DFT results

At the HSE06 level, NiCu2 (space group I4/mmm, tetragonal) (remark: without LO-TO splitting) shows a highest-frequency Γ mode without LO–TO splitting of 243 cm^-1. At the EAM (force field) level, CuPt4 (space group I4/m, tetragonal) shows a K_0 of 273 GPa. According to optB88-vdW, LaYCu2S4 (space group P-3m1, trigonal) (biaxial ε_∥ = +0.75%, (11-20) plane) has a volume per atom of 27.9 Å³ per atom. According to M06, BaAgP (space group P-6m2, hexagonal) (-3% uniaxial deformation along [0001]) has a calculated min. direct gap of 2.112 eV. According to r²SCAN+D3(BJ), Cl (space group P21/c) (remark: without LO-TO splitting) has a highest-frequency Γ mode without LO–TO splitting of 494 cm^-1. When Cl (Cmce) is measured, the highest zone-centre phonon is 539 cm⁻¹ (Raman spectroscopy). At the PBEsol+D3 level, MgZn2S3 (space group I-4m2) (at 2 GPa) shows a calculated energy band gap of 2.59 eV. According to HISS, Pb3Sn2S4Se (space group R3m) has a calculated min. direct gap of 0.497 eV. At the r²SCAN+D3(BJ)-ATM level, rubidium hexabromotellurate (space group I4/m, tetragonal) (remark: doubtful: it includes the strain energy of another functional's geometry) shows an E_f of -1.38 eV/atom. According to SCAN, Hf2NbCN2 (space group I4/mmm, tetragonal) has an E_f of -1.55 eV/atom. According to r²SCAN+D4, Rb4OSe (space group P4/mmm, tetragonal) has an E_f of -1.09 eV/atom. At the PBEsol level, ordered Mg0.5Hg0.5SiAs2 (space group I-4, tetragonal) (remark: doubtful) shows a static k value of 17.0. According to GW (G0W0 from r²SCAN), Ag2MgGeSe2Te2 (space group C2, monoclinic) (constrained to the Ag2CdGeSe2Te2 lattice) has a calculated min. direct gap of 1.021 eV.